Simulation summary

* GeSc2Te4 (1 0 0) surface [I-4m2], 5.8 Å film: hybrid DFT (HSE06) computed smallest direct gap 1.756 eV
* Al2SeS, neutral selenium-site vacancy in a sheet, 36-atom cell, from the pure elements: DFT (LDA) (remark: doubtful: it includes the strain energy of another functional's geometry) formation energy 2.8 eV
* GeSb2S2Te2 [R3m]: DFT (LDA) (remark: doubtful: it includes the strain energy of another functional's geometry) formation energy -0.2 eV per atom
* Na2MoO4 [Fd-3m]: DFT (r2SCAN) lattice constant a 9.054 Å; vs lab value: a = 9.109 Å (298 K, diffraction)
* LiGa3 [Pm-3m]: DFT-PBEsol density of states within about 0.2 eV of the Fermi level 0.343 states/eV per atom, mean Fermi velocity 12.38 10⁵ m/s
* Sc3AlInN5 [Imm2]: DFT-PBEsol density 5.255 g/cm³, mean distance to the nearest neighbour 2.164 Å, lattice constant a 3.139 Å, lattice constant b 4.475 Å, lattice constant c 15.60 Å, mean distance from In to its 6 nearest neighbours 2.260 Å
* Sb2Te3 [R-3m], neutral tellurium-site vacancy (3-fold site), under -1% of biaxial strain in the (0001) plane, 35-atom cell, Sb-rich: revPBE+D3(BJ) (remark: doubtful: it includes the strain energy of another functional's geometry) formation energy 1.4 eV
* Cs2PbGeI6 [P4/m]: DFT-PBEsol (remark: doubtful: it includes the strain energy of another functional's geometry) energy of mixing from CsPbI3 and CsGeI3 in the P4/mbm structure 9.348 meV/atom
* Ta3Nb3CN2 [P3]: LAK density of states within about 0.4 eV of the Fermi level 0.303 states/eV per atom
* FeB-type HfSi (0 1 0) surface [Pnma], 3.8 Å film: PET-OMat-S (machine-learned potential) surface energy 1.9 J/m²
* zinc blende InSb (1 1 0) surface [F-43m], 11.5 Å film: hybrid DFT (HSE06) ionization energy 4.9 eV; vs lab value: ionisation energy = 4.77 eV (single crystal, (110) face, 300 K, p-type, 5e14 cm-3, photoelectric emission)
* LaPd2Ge2 [I4/mmm], Ga substituting for Ge, 10% Ga: DFT (r2SCAN) lattice constant a 4.384 Å, lattice constant c 10.13 Å, mean distance from the doped site to its 5 nearest neighbours 2.531 Å, change in volume per atom 0.059 %
* ilmenite-type NiTiO3: PBEsol+U computed band gap 2.8 eV
* HfZr2TiO8 [Pm], neutral zirconium-site vacancy (site 1 of 2), 24-atom cell: PBE+rVV10L net spin moment of the cell 3.999 μB, largest spin moment on one atom 0.783 μB
* VSnSe4 [P2/m], two-dimensional crystal, 2 layers: optB88-vdW work function 5.7 eV
* HInO2 (1 0 0) surface [Pmn2_1], 8.2 Å film: revPBE (remark: doubtful: it includes the strain energy of another functional's geometry) surface energy 1.1 J/m²
* GeSi5N8 [Pm], oxygen dopant on a nitrogen site (site 1 of 8), 12.5% O: PBE0@PBE computed gap between filled and empty levels 2.064 eV, net spin moment of the cell 1 μB, largest spin moment on one atom 0.212 μB
* LaSi2NbO8 [I-4m2]: DFT-PBEsol lowest optical phonon at the zone centre (negative if imaginary) 80.35 cm⁻¹
* Fe2PCl [P4mm], two-dimensional crystal, 2 layers: r2SCAN+rVV10 (remark: doubtful) work function 3.6 eV
* RuGe [Pm-3m], neutral Ge-on-Ru antisite, 32-atom cell, Ru-rich: DFT (LDA) (remark: doubtful: it includes the strain energy of another functional's geometry) formation energy 3.2 eV
* CsRbO2 [Imm2]: DFT-PBEsol lattice constant a 4.201 Å, lattice constant b 6.191 Å, lattice constant c 7.219 Å, density 4.428 g/cm³, mean distance to the nearest neighbour 2.171 Å, shortest distance between two atoms 1.498 Å
* Sn3Ge4SiC2 [Cm]: DFT-PBE density of states within about 0.4 eV of the Fermi level 0.097 states/eV per atom, energy of mixing from Sn3Ge4Si3 and Sn3Ge4C3 in the Cm structure 24.01 meV/atom
* ZrV2Si6 [C222]: MS2 computed band gap 0.0 eV
* Sr2PdO3, thin (001)-oriented layer, about 13 Å thick, with Ca for the outermost Sr: DFT-PBEsol mean distance to the nearest neighbour 2.142 Å, height between the outermost atoms 10.35 Å, distance from a replaced site to the nearest atom of the rest of the film 2.357 Å